First-principles data

Crystal, Symmetry, Case, experiment, Functional, Remark, Result
marcasite-type RuP2, Pnnm, on the r2SCAN structure, -, DD-RSH-CAM with spin-orbit coupling, -, theoretical Eg^dir 1.60 eV
monoclinic K3YF6, -, -, -, RPBE, -, theoretical Eg^dir 6.47 eV
B2 CoAl, -, -, bulk modulus = 162 GPa, optB88-vdW, -, bulk modulus 182 GPa
zinc-blende GaAs, F-43m, -, "zone-centre TO phonon = 268 cm⁻¹ ((100) substrate, Raman)", r²SCAN, from a repeat of the vibrations alone, TO phonon frequency at Γ 266 cm-1
orthorhombic Bi2ZnB2O7, Pba2, -, "a = 10.823, b = 11.016, c = 4.884 Å (293 K, diffraction, on the paper's own axes)", vdW-DF2, -, cell parameter a 11.118 Å; b-axis lattice constant 11.254 Å; c-axis lattice parameter 5.031 Å
rock-salt PbTe, -, structure relaxed with r2SCAN+rVV10, band gap = 0.29 eV (bulk), PBE0, -, theoretical energy gap 1.69 eV
MgAl2O4 spinel, Fd-3m, -, -, BEEF-vdW, -, theoretical Eg^dir 5.30 eV
Sr-åkermanite (Sr2MgSi2O7), P-421m, -, "volume = 13.81 Å³/atom (293 K, diffraction)", optB88-vdW, -, average volume per atom 13.9 Å3/atom
triclinic Cs2In2(Te4O10)(TeO3)2, P-1, -, "volume = 17.95 Å³/atom (298 K, diffraction)", optB86b-vdW, -, average volume per atom 17.9 Å3/atom
NaV2O4, C2/c, -, -, optB86b-vdW, -, formation enthalpy -2.40 eV atom⁻¹
omeiite (OsAs2), Pnnm, -, "a = 5.406, b = 6.175, c = 2.994 Å (298 K, diffraction, on the paper's own axes)", SCAN, -, cell parameter a 5.395 Å; b-axis lattice constant 6.178 Å; c-axis lattice parameter 3.020 Å
tetragonal PbTiO3, -, -, "formation enthalpy = -1191 kJ/mol (single crystal, 298 K, Knudsen effusion mass spectrometry with DSC heat capacities)", HSEsol, -, formation enthalpy -2.45 eV atom⁻¹
spinel Fe2GeO4, -, -, volume = 10.63 Å³/atom (diffraction), RPBE, -, average volume per atom 11.1 Å3/atom
scheelite-type CaMoO4, I41/a, -, "bulk modulus = 81.92 GPa (293 K, adiabatic, Hill average from single-crystal elastic constants)", r²SCAN0, -, bulk modulus 87 GPa
tetragonal Tl4CdI6, P4/mnc, structure relaxed with r2SCAN+rVV10, optical gap = 2.8 eV (at an unstated temperature), CAM-B3LYP, -, theoretical energy gap 5.11 eV
orthorhombic Mg2Cu, Fddd, -, "a = 5.29, c = 18.33 Å (on the paper's own axes)", BEEF-vdW, -, cell parameter a 5.313 Å; b-axis lattice constant 9.113 Å; c-axis lattice parameter 18.444 Å
LiCrGe2O6 pyroxene, -, -, -, optB88-vdW, -, elastic stiffness coefficient c33 165 GPa; elastic stiffness coefficient c44 56.6 GPa; elastic stiffness coefficient c66 64.4 GPa
tetragonal LaCuOSe, P4/nmm, -, "a = 4.066, c = 8.812 Å", optB86b-vdW, -, cell parameter a 4.052 Å; c-axis lattice parameter 8.696 Å
monoclinic Mg7Si4O14(OH)2, C2, -, -, r²SCAN, "in the model cell's axes, which needn't be the real crystal's", elastic stiffness coefficient c11 272 GPa; elastic stiffness coefficient c12 68.7 GPa; elastic stiffness coefficient c13 90.8 GPa; elastic stiffness coefficient c33 297 GPa; elastic stiffness coefficient c44 94.9 GPa; elastic stiffness coefficient c66 89.8 GPa
pyrite-type SiP2, -, -, a = 5.691 Å (diffraction), revPBE, -, cell parameter a 5.766 Å
Cs3Sb2I9, P-3m1, -, -, r²SCAN0, -, formation enthalpy -1.07 eV atom⁻¹
C15 YIr2, -, -, a = 7.524 Å (diffraction), revPBE+D3, -, cell parameter a 7.483 Å
defect chalcopyrite ZnGa2Se4, -, -, -, r²SCAN+D3, -, formation enthalpy -0.77 eV atom⁻¹
cubic HoRh2, Fd-3m, -, -, "MACE-MPA-0 (a learned potential that was trained on PBE), at its own relaxed structure and not DFT's", -, formation enthalpy -0.76 eV atom⁻¹
α-ThC2, -, -, "formation enthalpy = -122.2 kJ/mol, or -0.4222 eV/atom (monoclinic, 298 K)", PBE, -, formation enthalpy -0.26 eV atom⁻¹
monoclinic TaCl5, C2/m, -, "formation enthalpy = -859 kJ/mol, or -1.484 eV/atom (monoclinic, 298 K)", "PET-MAD (a learned potential that was trained on r²SCAN), at its own relaxed structure and not DFT's", -, formation enthalpy -1.59 eV atom⁻¹
LuMnO3, P63cm, -, "a = 6.035, c = 11.36 Å (hexagonal, LuMnO3 type, prepared at 1400 °C, air-quenched)", LAK, -, cell parameter a 6.091 Å; c-axis lattice parameter 11.490 Å
Cd12Ge17B8O58, P-4, on the r2SCAN structure, -, GLLB-SC, -, theoretical Eg^dir 4.34 eV
Nowotny–Juza LiZnP, -, -, volume = 16.08 Å³/atom (diffraction), B3LYP, -, average volume per atom 16.3 Å3/atom
Cs2HgSe2, Pbam, -, -, "r²SCAN, corrected for spin-orbit coupling", -, formation enthalpy -1.06 eV atom⁻¹
Nb4AlC3 MAX phase, -, -, -, r²SCANh, -, bulk modulus 233 GPa
olivine LiMnPO4, -, -, volume = 10.81 Å³/atom (diffraction), HSE06, -, average volume per atom 10.8 Å3/atom